Calculations on AgBiO3 [Pnn2] with r2SCAN yield a computed energy gap of 0.00 eV. In experiments on AgBiO3 (R-3), the optical gap is 0.87 eV (diffuse reflectance).
Calculations on RbTh2P3 [P-3m1, #164] with HSE06 with spin-orbit coupling yield a computed energy gap of 1.37 eV.
Calculations on CaSn3F12 [C2/m, #12] with r2SCAN yield a magnetization M of 0.00 μB/atom.
With r2SCAN, we obtain for KBa3Sr4Ir4Ta4O24 [P-43m, #215] a cell volume per atom of 12.9 Å³ per atom.
Calculations on YAl15N16 [Pmm2, #25] with HSE06 yield a computed E_gap with SO coupling of 3.74 eV.
Calculations on TlGa(SO4)2F2 [P21/c] with r2SCAN+rVV10 yield a G-modulus of 25 GPa and a Young's modulus of elasticity of 64 GPa.
Calculations on Na14Tl [P42/mnm] with r2SCAN yield a K0 of 9 GPa.
With r2SCAN, we obtain for SnV2O4 [P1] a K0 of 29 GPa.
Calculations on Sc7In3S12 [P-1, #2] with r2SCAN+rVV10 yield a computed smallest direct band-gap energy Eg,dir of 1.65 eV.
Calculations on KNb3O8 [P21/m] with HSE06 yield a computed smallest direct band-gap energy Eg,dir of 4.28 eV, a computed E_gap with SO coupling of 3.95 eV, a ρ of 4.09 g/cc and an energy above the convex hull of competing phases of 27 meV/atom. When KNb3O8 (Cmcm) is measured, the optical gap is 3.06 eV (solid-state synthesis, photocatalyst powder).
Calculations on copper(I) hexafluorophosphate (CuPF6) [R-3, #148] with r2SCAN yield a K0 of 24 GPa.
With r2SCAN+rVV10, we obtain for antimony tribromide (SbBr3) [Pnma, #62] a cell volume per atom of 33.2 Å³ per atom. Measurements on it find a volume of 34.31 Å³/atom (diffraction).
Calculations on ZnThN2 [Pnma, #62] with r2SCAN yield a ΔEf of -1.13 eV per atom.
Calculations on Ir8Pd3Hg3CdGa3Al6 [P4mm, #99] with r2SCAN yield a cell volume per atom of 15.5 Å³ per atom.
Calculations on lead(II) oxide (PbO) [Pcca, #54] with r2SCAN+rVV10 yield a K0 of 32 GPa. As measured, PbO (massicot, Pbcm) has a bulk modulus of 22.7 GPa (single crystal, isothermal, single-crystal XRD compression).
Calculations on BaYPd2 [Pmmn] with r2SCAN yield a ρ of 6.75 g/cc, an energy above the convex hull of competing phases of 43 meV/atom, an atomization energy per atom of 4.30 eV per atom and a total density of states (TDOS) at EF of 0.68 per eV per atom.
Calculations on the (110) surface of Na2In2SiSe6 [Cc] with r2SCAN+rVV10 yield a γ_surf of 0.39 J/m^2.
Calculations on Cd9In14GeS32 [R3m, #160] with HSE06 yield a computed E_gap with SO coupling of 0.77 eV.
Calculations on Zn9Ge8Ta2O30 [R3, #146] with r2SCAN yield a K0 of 192 GPa.
With r2SCAN+U, we obtain for Co8OsO4(SO4)7 [P1, #1] (remark: the magnetic order is undecided) a maximum magnetic moment on an individual atom of 2.78 μB, a Js of 0.13 T and a min(E_non-FM) − EFM of -58 meV per magnetic atom.
With r2SCAN, we obtain for Li3Sn7Te10 [P4/mmm] a cell volume per atom of 29.8 Å³ per atom.
Calculations on SnGe2Si7 [I-4m2] with r2SCAN yield a K0 of 84 GPa.
With r2SCAN+U, we obtain for NaTi2Cl6 [C2/m, #12] (remark: the magnetic order is undecided) a maximum magnetic moment on an individual atom of 1.20 μB, a Js of 0.16 T and a min(E_non-FM) − EFM of 0.0 meV per magnetic atom.
Calculations on CdScO2 [R-3m, #166] with r2SCAN yield a K0 of 122 GPa.
Calculations on Ni4B2P [Pnma, #62] with r2SCAN yield a ΔEf of -0.31 eV per atom.
With the study of doping limits (r2SCAN, against HSE06's band edges), we obtain for Ba2ZrSe2S2 [I4/mmm, #139] a p-type doping limit relative to the valence band maximum of 0.22 eV and an EC − EF at the n-type doping limit of -1.34 eV.
With HSE06, we obtain for NaSrTaSiO6 [F-43m] a magnetization M of 0.00 μB/atom.
With r2SCAN+U, we obtain for Y11GeW12O48 [P1, #1] a ΔEf of -2.81 eV per atom.
Calculations on MnSi2 [P6222] with r2SCAN yield a cell volume per atom of 11.5 Å³ per atom.
With r2SCANh, we obtain for HgW2Se2S2 [P-3m1, #164] a magnetization M of 0.00 μB/atom.
With r2SCAN, we obtain for Sm4Cd2PdPtO12 [P-1] (remark: 4f levels left out) a computed energy gap of 1.48 eV.
Calculations on Ni2BeAl [Fm-3m, #225] with r2SCAN yield a cell volume per atom of 10.3 Å³ per atom.